DFT results

* rhombohedral Ti<sub>2</sub>Co<sub>3</sub>Ir [R-3m, no. 166]: MACE-MPA-0 (machine-learned potential) volume 13.3 Å^3/atom
* ZrNb2Mo2 [Cmcm]: PET-MAD-S 1.6 (machine-learned potential) volume 18.1 Å^3/atom
* tetragonal Ti<sub>2</sub>Ir<sub>5</sub>Rh [I4/mmm, no. 139]: r2SCAN volume 14.3 Å^3/atom
* trigonal ZrW<sub>2</sub>Cr<sub>3</sub>N<sub>6</sub> [P312, no. 149]: MACE-MPA-0 (machine-learned potential) volume 9.7 Å^3/atom
* monoclinic Hf<sub>2</sub>Ni<sub>2</sub>BiSb [C2/m, no. 12]: r2SCAN+D3(BJ) volume 21.1 Å^3/atom
* Cu3Au-type PtCu<sub>3</sub>: MEAM (force field) volume 12.7 Å^3/atom
* YLuSi2 [Pm]: PET-MAD-S 1.6 (machine-learned potential) volume 20.7 Å^3/atom
* monoclinic TiMo<sub>2</sub>NbTe<sub>4</sub>Se<sub>4</sub> [Pm, no. 6]: r2SCAN+rVV10 volume 24.0 Å^3/atom
* Zn2CdHg2Se2Te3 [P1]: r2SCAN volume 30.1 Å^3/atom
* orthorhombic AgAl<sub>3</sub> [Pmmn, no. 59]: r2SCAN volume 16.1 Å^3/atom
* cubic MgLaCuZn [F-43m, no. 216]: PBEsol volume 20.4 Å^3/atom
* tetragonal ZrTa<sub>2</sub>Al<sub>4</sub> [I4/mmm, no. 139]: PET-OMat-S (machine-learned potential) volume 17.7 Å^3/atom
* monoclinic CuAgCl<sub>8</sub> [C2, no. 5]: r2SCAN+rVV10 volume 26.5 Å^3/atom
* Mg2AgPd3Al4 [P1]: SOGGA volume 16.0 Å^3/atom
* tetragonal Hf<sub>2</sub>MoGe<sub>2</sub> [P4/mbm, no. 127]: r2SCAN volume 17.3 Å^3/atom
* tetragonal Cs<sub>2</sub>PdH<sub>4</sub> [I4/mmm, no. 139]: AM05 volume 24.9 Å^3/atom
* monoclinic ordered Al<sub>2</sub>Se<sub>1.5</sub>S<sub>1.5</sub> [Cm, no. 8]: r2SCAN+rVV10 volume 21.2 Å^3/atom
* monoclinic ordered Ba<sub>0.75</sub>Sr<sub>0.25</sub>AgAs<sub>0.5</sub>Sb<sub>0.5</sub> [Cm, no. 8]: PBEsol volume 27.9 Å^3/atom
* monoclinic Ag<sub>2</sub>CdSiSSe<sub>3</sub> [Cm, no. 8]: r2SCAN+D3(BJ)-ATM volume 24.4 Å^3/atom
* chalcopyrite silver indium selenide [I-42d, no. 122]: LDA volume 26.8 Å^3/atom; vs lab value: volume = 27.00 Å³/atom (diffraction)
* AgIn2PSe2 [I-4m2]: MACE-MPA-0 (machine-learned potential) volume 28.2 Å^3/atom
* trigonal AgCu<sub>2</sub> [P-3m1, no. 164]: EAM (force field) volume 13.8 Å^3/atom
* monoclinic Cd<sub>3</sub>Hg<sub>9</sub>S<sub>10</sub>Se<sub>2</sub> [Pm, no. 6]: PBEsol volume 25.9 Å^3/atom
* tetragonal ordered CdSn<sub>0.5</sub>Ge<sub>0.5</sub>As<sub>2</sub> [P-42m, no. 111]: r2SCAN volume 26.9 Å^3/atom
* Sr2Ag2Zn [C2/m]: r2SCAN volume 27.1 Å^3/atom
* cubic Ga<sub>4</sub>P<sub>3</sub>Bi [P-43m, no. 215]: PBEsol+D3 volume 22.6 Å^3/atom
* trigonal InGa<sub>4</sub>AlAs<sub>6</sub> [P3, no. 143]: PET-MAD-S 1.6 (machine-learned potential) volume 23.7 Å^3/atom
* WSTe [Pm]: rVV10 volume 22.6 Å^3/atom
* trigonal CdHg<sub>5</sub>Se<sub>6</sub> [P31m, no. 157]: PBEsol volume 28.9 Å^3/atom
* monoclinic ordered Rb<sub>0.5</sub>K<sub>0.5</sub>SbS<sub>2</sub> [C2, no. 5]: HSE06 volume 32.3 Å^3/atom
* cubic NiBi<sub>2</sub> [Pa-3, no. 205]: PBEsol volume 22.6 Å^3/atom
* Sc6Ru5Ag [Immm]: r2SCAN volume 16.8 Å^3/atom